Computed values

MnNa<sub>2</sub>Se<sub>2</sub> [#72]; r2SCAN+rVV10; maximum magnetic moment on an individual atom 4.08 Bohr magnetons; saturation magnetic polarisation J<sub>s</sub> 0.00 T; energy advantage of parallel spin alignment over the best alternative arrangement -243 meV per magnetic atom
LiYSe2 [P4/mmm]; DFT-r2SCAN; magnetic moment per atom 0.00 Bohr magnetons per atom
Fe<sub>5</sub>CuO<sub>8</sub> [#166]; r2SCAN+U; crystal density 5.27 g/cm³; formation energy with respect to competing phases 61 meV/atom; N(E<sub>F</sub>) 0.07 per eV per atom
TiBaK<sub>2</sub>Se<sub>4</sub> [#70]; DFT-PBE; formation energy from the elements -1.41 eV per atom
FeMnCsSe<sub>3</sub> [#40]; r2SCAN+rVV10; crystal density 4.70 g/cm³; crystal binding energy relative to isolated atoms 3.79 eV per atom
YKO<sub>2</sub> [#166]; r2SCAN+rVV10; crystal density 4.20 g/cm³; formation energy with respect to competing phases -154 meV/atom; crystal binding energy relative to isolated atoms 5.81 eV per atom
ScLiS<sub>2</sub> [#8]; DFT-r2SCAN; crystal density 2.69 g/cm³; formation energy with respect to competing phases 26 meV/atom; crystal binding energy relative to isolated atoms 4.88 eV per atom
KBO2 [R32]; DFT-HSE06; magnetic moment per atom 0.00 Bohr magnetons per atom
Co<sub>2</sub>KTe<sub>2</sub> [#65]; DFT-r2SCAN; atomic volume 25.3 Å³/atom
MoSeCl3 [C2/m]; r2SCAN+rVV10; formation energy from the elements -0.98 eV per atom
Ruddlesden–Popper SnCs<sub>2</sub>I<sub>2</sub>Cl<sub>2</sub>; HSEsol; magnetic moment per atom 0.00 Bohr magnetons per atom
Tl<sub>4</sub>OCNCl<sub>3</sub> [#8]; DFT-HSE06; calculated direct band gap 3.50 eV
Ti<sub>3</sub>KCl<sub>6</sub> [#148]; r2SCAN+rVV10; crystal density 2.69 g/cm³; formation energy with respect to competing phases 106 meV/atom; crystal binding energy relative to isolated atoms 4.13 eV per atom
silicon [#92], without spin polarization; DFT-r2SCAN; atomic volume 20.6 Å³/atom; vs experimental value: Si (Fd-3m): volume = 20.02 Å³/atom (diffraction)
MnNiSe<sub>2</sub> [#51], double counting: following, kelvin: 600; PBEsol+DMFT at 600 K; magnetic-ion contribution to the states at the poorer edge of the DMFT gap (0 if there is no gap or a wide band sets it) 0.0 %
ZnRhRuV [#216]; DFT-r2SCAN; G-modulus 109 GPa; Young's modulus 284 GPa
SnMnNiO<sub>4</sub> [#74]; r2SCAN+U; formation energy from the elements -1.65 eV per atom
PdCuS<sub>2</sub> [#53]; DFT-r2SCAN; atomic volume 18.4 Å³/atom
Ni<sub>2</sub>La<sub>2</sub>NaN<sub>3</sub> [#139]; DFT-r2SCAN; crystal density 5.85 g/cm³; crystal binding energy relative to isolated atoms 4.88 eV per atom; N(E<sub>F</sub>) 0.411 per eV per atom
CoMnP [#189]; DFT-PBE; crystal density 7.10 g/cm³; formation energy with respect to competing phases 33 meV/atom; crystal binding energy relative to isolated atoms 4.74 eV per atom; N(E<sub>F</sub>) 0.46 per eV per atom
FeTiH<sub>4</sub> [#166]; DFT-r2SCAN; maximum magnetic moment on an individual atom 2.42 Bohr magnetons; saturation magnetic polarisation J<sub>s</sub> 0.00 T; absolute spin polarisation at the Fermi level 0.0 %; energy advantage of parallel spin alignment over the best alternative arrangement -73.1 meV per magnetic atom
Ag2HgBr4 [Cmmm]; DFT-PBEsol; atomic volume 26.1 Å³/atom
GaCoS<sub>3</sub> [#36]; r2SCAN+rVV10; magnetic moment per atom 0.00 Bohr magnetons per atom
Ti<sub>3</sub>In<sub>2</sub>TeO<sub>12</sub> [#3]; DFT-r2SCAN; atomic volume 11.4 Å³/atom